* reidite (zirconium(IV) silicate): r²SCAN (remark: without LO-TO splitting) highest phonon wavenumber at q = 0 (without LO–TO splitting) 890 cm⁻¹ [measured: highest zone-centre phonon 887 cm⁻¹ (298 K, Raman)]
* Li4Na5S12Ta3 [I-42m]: r²SCAN (remark: without LO-TO splitting) highest phonon wavenumber at q = 0 (without LO–TO splitting) 443 cm⁻¹
* pyrargyrite silver orthothioantimonite: r²SCAN (remark: without LO-TO splitting) highest phonon wavenumber at q = 0 (without LO–TO splitting) 335 cm⁻¹ [measured: highest zone-centre phonon 322 cm⁻¹ (powder, 77 K, infrared absorption)]
* Hg2S8Sn3 [C2/m]: r2SCAN+rVV10 (remark: without LO-TO splitting) highest phonon wavenumber at q = 0 (without LO–TO splitting) 353 cm⁻¹
* BKSe2 [Fddd]: r2SCAN+rVV10 (remark: without LO-TO splitting) highest phonon wavenumber at q = 0 (without LO–TO splitting) 701 cm⁻¹
* lead hafnium oxide [R3m]: r²SCAN (remark: without LO-TO splitting) highest phonon wavenumber at q = 0 (without LO–TO splitting) 579 cm⁻¹
* AsOYZn [P4/nmm]: r2SCAN+rVV10 (remark: without LO-TO splitting) highest phonon wavenumber at q = 0 (without LO–TO splitting) 514 cm⁻¹
* PbI2 [P42/nmc]: r2SCAN+rVV10 (remark: without LO-TO splitting) highest phonon wavenumber at q = 0 (without LO–TO splitting) 103 cm⁻¹ [measured: PbI2 (layered hexagonal, P-3m1): highest zone-centre phonon 94.1 cm⁻¹ (film, 300 K, Raman)]
* Si-wadeite (potassium tetrasilicate): r2SCAN+rVV10 (remark: without LO-TO splitting) highest phonon wavenumber at q = 0 (without LO–TO splitting) 1209 cm⁻¹ [measured: K2Si4O9 (P-1): highest zone-centre phonon 1154 cm⁻¹ (powder, micro-Raman)]
* Na2O6Zr [P-62m]: r²SCAN (remark: without LO-TO splitting) highest phonon wavenumber at q = 0 (without LO–TO splitting) 875 cm⁻¹
* Cs2F5In [P4/mmm]: r²SCAN (remark: without LO-TO splitting) highest phonon wavenumber at q = 0 (without LO–TO splitting) 488 cm⁻¹
* KOCN [Ima2]: r²SCAN (remark: without LO-TO splitting) highest phonon wavenumber at q = 0 (without LO–TO splitting) 2212 cm⁻¹
* potassium tetrahydridoborate [R3m]: r²SCAN (remark: without LO-TO splitting) highest phonon wavenumber at q = 0 (without LO–TO splitting) 2408 cm⁻¹ [measured: KBH4 (rock salt type, face-centred cubic, Fm-3m): highest zone-centre phonon 2305 cm⁻¹ (powder, Raman spectroscopy)]
* LaBiO2Te [C2/m]: r2SCAN+rVV10 (remark: without LO-TO splitting) highest phonon wavenumber at q = 0 (without LO–TO splitting) 428 cm⁻¹
* LiRaF3 [Pm-3m]: r2SCAN+rVV10 (remark: without LO-TO splitting) highest phonon wavenumber at q = 0 (without LO–TO splitting) 349 cm⁻¹
* LiO2Tl [R-3m]: r²SCAN (remark: without LO-TO splitting) highest phonon wavenumber at q = 0 (without LO–TO splitting) 443 cm⁻¹
* ZrTeS2 [P21/m]: r2SCAN+rVV10 (remark: without LO-TO splitting) highest phonon wavenumber at q = 0 (without LO–TO splitting) 335 cm⁻¹
* Cd2O12Rb2W3 [R3]: r²SCAN (remark: without LO-TO splitting) highest phonon wavenumber at q = 0 (without LO–TO splitting) 972 cm⁻¹
* titanyl fluoride [C2]: r²SCAN (remark: without LO-TO splitting) highest phonon wavenumber at q = 0 (without LO–TO splitting) 921 cm⁻¹
* LiNSr [P42/mmc]: r2SCAN+rVV10 (remark: without LO-TO splitting) highest phonon wavenumber at q = 0 (without LO–TO splitting) 615 cm⁻¹
* BeF6Sn2 [C2]: r2SCAN+rVV10 (remark: without LO-TO splitting) highest phonon wavenumber at q = 0 (without LO–TO splitting) 823 cm⁻¹
* Cl2KTl [P4/mmm]: r2SCAN+rVV10 (remark: without LO-TO splitting) highest phonon wavenumber at q = 0 (without LO–TO splitting) 176 cm⁻¹
* phosphoryl nitride [Pnma]: PBEsol (remark: without LO-TO splitting) highest phonon wavenumber at q = 0 (without LO–TO splitting) 1512 cm⁻¹
* LiO2Ta [R3m]: r²SCAN (remark: without LO-TO splitting) highest phonon wavenumber at q = 0 (without LO–TO splitting) 640 cm⁻¹